First-principles data

VASP (mBJ) predicts that InAs at −2% strain has a radiative coefficient B of 0.407 10⁻¹⁰ cm³/s, a log10 of the direct hole Auger coefficient Cp of -27.44 cm⁶/s and a height of the lowest X or L valley of 0.951 eV.
PBE gives a (10-10) slab of LaIrSn [P-62m] a surface energy of 1.04 J/m2.
r2SCAN predicts that Ac2(AsO3)(AsO4) [Pm] has a density of 7.29 g/cm³, an energy above competing phases of 75 meV/atom and a cohesive energy of 5.57 eV/atom.
Our DFT code (PBEsol) predicts that Si: silicon with 3 H added, structure 85332a has an energy from the start of -0.54 eV.
Our DFT code (PBE) predicts that Pt/Pd/Ru(0001) under +2% strain has a lowest exchange energy with the second layer of -0.10 eV, a height of OH above the scaling line of 0.44 eV, an overpotential of oxygen reduction of 0.450 V and an overpotential of hydrogen evolution of 0.30 V.
VASP (PBE, half hole) predicts that a surface with Cl–Si(O)(O)–S–Si–OH dimers at an applied strain of −1.2% has a O 1s shift of -0.09 eV and a Si 2p shift of the right atom of 1.42 eV.
VASP (PBEsol with hybrid band edges) predicts that WS2 doped to 10^20.7 cm⁻³ with niobium and grown at 1100 °C with the anion chemical potential a fraction 0.7 of the way from the anion-poor to the anion-rich limit (remark: in holes, at the solubility limit) has a log10 of the doping limit per cm³ of 20.44.
r²SCAN+rVV10, against HSE06's band edges predicts that interstitial H in Zn4SiTe6 [C222] has a defect's deepest level, from the nearer band edge of 0.92 eV, a defect's donor level, below the conduction-band bottom of 1.06 eV and a defect's acceptor level, above the valence-band top of 0.92 eV.
VASP (PBEsol with hybrid band edges) predicts that InP doped to 10^18 cm⁻³ with magnesium and grown at 1000 °C with the anion chemical potential a fraction 0.7 of the way from the anion-poor to the anion-rich limit has a log10 of the holes per cm³ of 17.89, an acceptor level of 0.0331 eV, a log10 of the compensating charge per cm³ of 16.78, a log10 of the solubility per cm³ of 19.05 and a supersaturation of -0.317 eV.
HSE06 predicts that Si(111) with mixed Br/CH3/H termination (1/3 ML each) under +3% strain has an ionisation potential of 5.10 eV and an electron affinity of 4.17 eV.
r²SCAN+D4 gives CuNF [P-3m1] a magnetic moment of 0.00 μB/atom.
r2SCAN gives KCu2NbS4 [Ama2] a magnetic moment of 0.00 μB/atom.
RPBE predicts that a (100) slab of Hf3WC4 [Pm-3m] has an adsorption energy of H by RPBE of 0.00 eV, an adsorption energy of N by RPBE of -0.06 eV and an adsorption energy of H less that of N by RPBE of 0.06 eV.
In the lab, YOF (R-3m) shows a band gap of 7.2 eV (powder). r2SCAN gives cubic YOF [F-43m] a theoretical least direct gap of 6.36 eV.
HSE (33% exact exchange) defect energies in mass action predicts that GaAs:Be (32% AlAs, [Be] = 10^19.5 cm⁻³, growth temperature 900 °C, anion share 0.65) has a log10 of the holes per cm³ of 19.46, a log10 of the solubility per cm³ of 19.83 and a supersaturation of -0.150 eV.
r2SCAN predicts that Th2InAs [P4/mmm] has a formation energy of -0.85 eV/atom.
r2SCAN gives Hf2ZrB6 [P6/mmm] a formation energy of -1.07 eV/atom.
r2SCAN gives BaRh2 [Fd-3m] (remark: the magnetic order is undecided) a size of the spin polarisation at Fermi level of 29 %.
VASP (PBEsol) gives synthetic diamond (C) grown at 1500 °C and containing boron impurities at 10^20.4 per cm³ a log10 of the holes per cm³ of 20.40 and a supersaturation of 0.261 eV.
r2SCAN gives CuKrBr [P4/nmm] an electronic permittivity by r2SCAN of 3.04.
r2SCAN predicts that calcium azide [Fddd] has a volume of 13.2 Å³/atom.
r²SCAN+rVV10 gives the (0001) surface of LiTh4Sb2Te3 [P63/mmc] (another cut) a surface energy of 0.46 J/m2.
r2SCAN predicts that MgNbF6 [P4/m] has a formation energy of -3.42 eV/atom.
the study of doping limits (r²SCAN+rVV10, against HSE06's band edges) predicts that CaSc2Se4 [Pnma] has a p-type doping limit above the valence-band top of -0.41 eV and a n-type doping limit below the conduction-band bottom of -0.09 eV.